First-principles data

[MACE-MPA-0 (machine-learned potential)] MoNbTe4 (molybdenum niobium telluride) (#187), V_Te (q = 0) (next to 3 Nb), 24 atoms per supercell, pure elements as reference (remark: doubtful: it includes the strain energy of another functional's geometry): energy of formation = 2.36 eV
[DFT (PBEsol)] WC-type NbN (P-6m2), (11-20) surface, 5.9 Å film: vacuum work function = 4.07 eV [lab value: NbN (phase not stated): work function = 3.92 eV]
[DFT (PBE)] Cs4RbF5 (cesium rubidium fluoride) (#12): a-axis length = 14.17 Å, b = 4.268 Å, lattice constant c = 10.47 Å, ρ_calc = 4.290 g/cm^3, average nearest-neighbor distance = 2.971 Å, ∠(a, c) of the conventional cell = 119.5 degrees
[DFT (PBE)] MnNiAlSi (F-43m), (110) surface, 8.0 Å film: surface energy σ = 1.24 J m⁻²
[DFT-LDA] graphite (carbon) (#194), B_C (site 1 of 2), biaxial ε∥ = +3% on (0001), doping level 1/48: calculated energy of the lowest unoccupied state relative to the highest occupied state = 0.000 eV
[DFT (PBE)] 2H-tantalum(IV) sulfide, two-dimensional crystal, thickness of 2 layers: vacuum work function = 6.03 eV [lab value: TaS2 (P63/mmc): work function = 5.6 eV]
[optB88-vdW] TaWO4 (P-6m2), Nb substituting for Ta, 1 in 4: average DOS within approximately ±0.4 eV of the Fermi level = 0.331 states/eV per atom
[DFT (PBEsol)] intermetallic LaCu4Ni (#65): average DOS within approximately ±0.4 eV of the Fermi level = 0.532 states/eV per atom, ΔH_mix relative to LaNi5 (P6/mmm) and LaCu5 (P6/mmm) = -19.19 meV/atom
[DFT (PBEsol)] MgZnO2 (magnesium zinc oxide) (#8), biaxial ε∥ = -1.5% in (10-10) ∥ {211}_cubic: a-axis length = 5.689 Å, b = 3.186 Å, lattice constant c = 5.530 Å
[WC] In4GaSb5 (indium gallium antimonide) (#160), Te_Sb (site 3 of 5), with 20% tellurium (remark: doubtful): average DOS within approximately ±0.4 eV of the Fermi level = 0.274 states/eV per atom
[DFT-LDA] WMoTe4 (tungsten molybdenum telluride) (#31), two-dimensional crystal, layer count 1: vacuum work function = 3.97 eV
[HSE06 hybrid DFT] CsCrS2 (R-3m): maximum site-projected spin moment = 2.956 Bohr magnetons
[HSE06 hybrid DFT] Al3P2As (#156): calculated direct band gap = 3.250 eV
[r2SCAN meta-GGA] Fe6Co5Ni (Cmmm), (010) surface, 5.9 Å film: magnetic moment = 2.31 μB/atom
[r2SCAN meta-GGA] Ge3Si3N8 (P31c), neutral H interstitial, 28-atom cell: calculated largest energy gap near the Fermi level = 3.566 eV, calculated energy of the lowest unoccupied state relative to the highest occupied state = 0.000 eV
[rSCAN] W3Ge2Si4(001) surface (#12), 9.0-Å-thick slab: vacuum work function = 4.18 eV
[PBE+D3] CsRb2Sn3I9 (cesium rubidium tin iodide) (#164) (remark: doubtful: it includes the strain energy of another functional's geometry): ΔH_mix relative to CsSnI3 (Pm-3m) and RbSnI3 (Pm-3m) = -0.010 meV/atom
[PBE+D3(BJ)] Cs2CdF4 (cesium cadmium fluoride) (#139): incompressibility = 39 GPa
[DFT (PBEsol)] Heusler TiCo2Sn (#225), Pd_Co, 1 in every 16 substituted: average DOS within approximately ±0.4 eV of the Fermi level = 0.604 states/eV per atom, electron spin polarization in an energy window around EF = -1.87 %, total spin moment ms of the cell = 14.74 Bohr magnetons, maximum site-projected spin moment = 1.040 Bohr magnetons
[DFT (PBE)] VTaMoNbO8 (#35): atomic volume = 11.6 Å³ per atom
[DFT (PBE)] intermetallic Pd3CuSn4 (#164): average DOS within approximately ±0.2 eV of the Fermi level = 0.393 states/eV per atom
[DFT (PBEsol)] Ga3Al5N8 (gallium aluminum nitride) (#156): calculated largest energy gap near the Fermi level = 2.863 eV, calculated energy of the lowest unoccupied state relative to the highest occupied state = 2.863 eV
[DFT (PBEsol)] SnGeSi(100) surface (#44), 4.1 Å film with H-terminated surfaces: excess energy per unit surface area vs. the bulk and free H2 molecules = 0.260 J m⁻²
[DFT (PBE)] intermetallic AgAu, (101)-oriented slab, ~10 Å thick ({111} of the parent cubic lattice), outermost Ag replaced by Fe: average DOS within approximately ±0.2 eV of the Fermi level = 0.818 states/eV per atom, electron spin polarization in an energy window around EF = -63.15 %, maximum site-projected spin moment = 3.230 Bohr magnetons